Relaxed structures from a DFT study of GaSb (F-43m) with Pb on 3.12% of the Ga sites (5.5×10²⁰ cm⁻³); periodic array of neutral dopants, at the undoped r2SCAN+rVV10 lattice

They can include metastable forms, forms that only their symmetry keeps from distorting, and reference structures, such as a clean host or a free molecule. Many lattices were held, and may come from another functional.

A doped cell (31 Ga, 1 Pb and 32 Sb atoms), relaxed in r2SCAN on the undoped crystal's lattice:
64
Lattice="12.2093 0 0 0 12.2093 0 0 0 12.2093" pbc="T T T"
Pb 0 0 0
Ga 6.105 0 0
Ga 9.115 3.094 0.01
Ga 0 6.105 0
Ga 6.105 6.105 0
Ga 3.094 9.115 0.01
Sb 7.627 1.526 1.526
Sb 4.597 4.597 1.531
Sb 10.683 4.583 1.526
Sb 1.526 7.627 1.526
Sb 7.613 7.613 1.531
Sb 4.583 10.683 1.526
Sb 1.671 1.671 1.671
Sb 10.539 10.539 1.671
Ga 9.115 0.01 3.094
Ga 6.104 3.054 3.054
Ga 12.199 3.094 3.094
Ga 3.054 6.104 3.054
Ga 9.156 6.106 3.054
Ga 0.01 9.115 3.094
Ga 6.106 9.156 3.054
Ga 3.094 12.199 3.094
Sb 4.597 1.531 4.597
Sb 10.683 1.526 4.583
Sb 1.531 4.597 4.597
Sb 7.631 4.578 4.578
Sb 4.578 7.631 4.578
Sb 10.678 7.613 4.597
Sb 1.526 10.683 4.583
Sb 7.613 10.678 4.597
Ga 0 0 6.105
Ga 6.105 0 6.105
Ga 3.054 3.054 6.104
Ga 9.156 3.054 6.106
Ga 0 6.105 6.105
Ga 6.105 6.105 6.105
Ga 3.054 9.156 6.106
Ga 9.156 9.156 6.104
Sb 1.526 1.526 7.627
Sb 7.613 1.531 7.613
Sb 4.578 4.578 7.631
Sb 10.678 4.597 7.613
Sb 1.531 7.613 7.613
Sb 7.631 7.631 7.631
Sb 4.597 10.678 7.613
Sb 10.683 10.683 7.627
Ga 3.094 0.01 9.115
Ga 0.01 3.094 9.115
Ga 12.199 9.115 9.115
Ga 9.115 12.199 9.115
Ga 6.106 3.054 9.156
Ga 3.054 6.106 9.156
Ga 9.156 6.104 9.156
Ga 6.104 9.156 9.156
Sb 10.539 1.671 10.539
Sb 1.671 10.539 10.539
Sb 4.583 1.526 10.683
Sb 1.526 4.583 10.683
Sb 7.613 4.597 10.678
Sb 4.597 7.613 10.678
Sb 10.683 7.627 10.683
Sb 7.627 10.683 10.683
Ga 3.094 3.094 12.199
Ga 9.115 9.115 12.199
